## tetragonal InLiO in P4/mmm
PBE results
B_0: 67 GPa

## NbMoN2 in P-3m1, -3% uniaxial strain along [0001]
PET-OMat-S (machine-learned potential) results
volume: 10.5 Å³/atom

## monoclinic MoV₃O₈ in Cm, pressurized to 6 GPa
PBE+U results
theoretical E_gap: 0.00 eV

## LiGaSe2 in Ama2
PET-OMat-S+D3(BJ) (machine-learned potential) results
transverse elastic wave velocity in the polycrystal: 1.997 km/s
Debye temperature from elastic constants: 234.9 K

## Ga5PAs3Sb in Cm, on the lattice of In5PAs3Sb
LAK results
theoretical E_gap: 0.00 eV

## Co2Ni2VSi3 in Pm
RPBE results
N(E) within ~0.2 eV of E_F: 0.534 states/eV per atom

## hexagonal Co₂MoVP₄ in P6̄m2, +1.5% [0001] uniaxial strain
LDA results
mean transverse strain ε_trans: -0.501 %

## hexagonal Ge₃Si in P6̄m2, under uniaxial strain of +2% in the [0001] direction, other dimensions fixed
Tersoff (force field) results
lowest zone-center optical phonon frequency (negative if imaginary): 77.29 cm-1

## cubic elemental sodium in Im3̄m
PBE results
B_0: 8 GPa
measured: bulk modulus = 6.6 GPa (single crystal, 299 K, from single-crystal elastic constants)

## monoclinic BaNaP₆ in Cm, +3.38% shear deformation between [001] and [010]
RPBE+D3 results
N(E) within ~0.2 eV of E_F: 0.195 states/eV per atom

## CdO in P42/mnm
PET-MAD-S 1.6 (machine-learned potential) results
B_0: 96 GPa
measured: CdO (Fm-3m): bulk modulus = 150 GPa (powder, high-pressure X-ray diffraction)

## Bi4P3Cl3 in Cm
MACE-MPA-0 (machine-learned potential) results
remark: without LO-TO splitting
maximum zone-center phonon frequency (no LO-TO splitting): 354 cm-1

## Ga2AlP2As in P3m1, +2% uniaxial strain along [1-100]
MACE-MPA-0 (machine-learned potential) results
total energy per atom referenced to zero strain: 2.911 meV/atom
stress along the uniaxial loading direction (positive for tension): 2.163 GPa

## Sb₂STe₂, atomically thin sheet, in-plane ε_xx = ε_yy = +1.2%
PET-OMAD-S (machine-learned potential) results
total energy per atom referenced to zero strain: 1.218 meV/atom
avg. in-plane σ_2D (tension > 0): 0.525 N/m

## InCu2AuSn2 in I4mm, on the lattice of AgCu2AuSn2
LAK results
theoretical E_gap: 0.00 eV

## trigonal WMoSe₄ in P3̄m1, pressurized to 6 GPa
rev-vdW-DF2 results
unit-cell edge length a: 3.243 angstrom
c: 24.68 angstrom
ρ: 8.801 g/cm³
mean NN distance: 2.521 angstrom
d_min(Mo–first shell): 2.517 angstrom
largest Mo–ligand distance in the first coordination shell: 2.517 angstrom